Computed values

## ordered Sc0.8Al0.2N (C2/m, no. 12), V_N^0 (next to 6 Sc), supercell of 30 atoms
DFT-PBE results
computed width of the largest electronic gap close to E_F: 0.509 eV
computed energy of the lowest unoccupied state relative to the highest occupied state: 0.000 eV

## Al2GaN3 (Cmc21, no. 36), In_Ga, substituted fraction x = 1/4
DFT (LDA) results
remark: doubtful
computed width of the largest electronic gap close to E_F: 2.628 eV
measured: Al2GaN3 (alloy, P63mc): band gap = 4.87 eV (film, optical transmittance and reflectance)

## Ge4SnSiN8 (P1), neutral N vacancy (site 2 of 8), 28-atom cell
RPBE results
remark: doubtful
computed width of the largest electronic gap close to E_F: 0.509 eV

## ordered Hf0.25Zr0.75O2 (Amm2, no. 38), Ti_Zr (site 2 of 2), substituted fraction x = 1/6
DFT-PBEsol results
computed width of the largest electronic gap close to E_F: 3.542 eV
computed energy of the lowest unoccupied state relative to the highest occupied state: 3.542 eV

## GeSn3O8 (Immm), N substituting for O (site 3 of 3), 1 in 16
PBE+D3 results
computed width of the largest electronic gap close to E_F: 0.998 eV
computed energy of the lowest unoccupied state relative to the highest occupied state: 0.998 eV

## ordered Ge0.5Si0.5O2 (C2, no. 5)
HSE06@PBE results
computed width of the largest electronic gap close to E_F: 5.752 eV
computed energy of the lowest unoccupied state relative to the highest occupied state: 5.752 eV

## LiNaNb2O6 (R3, no. 146)
HSE06@PBE results
computed width of the largest electronic gap close to E_F: 5.069 eV
computed energy of the lowest unoccupied state relative to the highest occupied state: 5.069 eV

## PtS2Se2Zr, Cl_Se (next to 1 Pt and 2 Zr) in a sheet, 25% Cl substitution
SCAN results
remark: doubtful
computed width of the largest electronic gap close to E_F: 0.472 eV

## AlAs, Mg_Al, substituted fraction x = 1/16
LAK results
computed width of the largest electronic gap close to E_F: 2.139 eV
computed energy of the lowest unoccupied state relative to the highest occupied state: 0.000 eV
measured: undoped AlAs (F-43m): band gap = 2.23 eV (4 K)

## Mg3Cd3SeTe5 (P3m1)
rev-vdW-DF2 results
computed width of the largest electronic gap close to E_F: 1.070 eV
computed energy of the lowest unoccupied state relative to the highest occupied state: 1.070 eV

## K2Pt4S3Se3 (Cm, no. 8)
B3LYP results
computed width of the largest electronic gap close to E_F: 2.257 eV
computed energy of the lowest unoccupied state relative to the highest occupied state: 2.257 eV

## BiSb3Se4Te2 (P1), Sn substituting for Sb (site 1 of 3), 1 in 9
PBE+D3(BJ) results
computed width of the largest electronic gap close to E_F: 0.292 eV
computed energy of the lowest unoccupied state relative to the highest occupied state: 0.000 eV

## low cristobalite (O2Si), V_O^0, supercell of 24 atoms
HSE06@PBE results
computed width of the largest electronic gap close to E_F: 6.907 eV
computed energy of the lowest unoccupied state relative to the highest occupied state: 6.907 eV
measured: undoped O2Si (amorphous, fused silica): band gap = 9.0 eV (298 K)

## r-BN, V_B^0, supercell of 50 atoms
r2SCAN+rVV10 results
computed width of the largest electronic gap close to E_F: 2.520 eV
computed energy of the lowest unoccupied state relative to the highest occupied state: 0.000 eV
measured: undoped BN (3-layer polytype, R3m): optical gap = 5.95 eV (8 K, micro-photoluminescence)

## FeO3Sb (R3c, no. 161), Sn_Sb, substituted fraction x = 1/6
WC results
computed width of the largest electronic gap close to E_F: 0.294 eV
computed energy of the lowest unoccupied state relative to the highest occupied state: 0.000 eV

## 2H delafossite AlCuO2, Al_Cu^0, supercell of 32 atoms
DFT-PBEsol results
computed width of the largest electronic gap close to E_F: 0.737 eV
computed energy of the lowest unoccupied state relative to the highest occupied state: 0.000 eV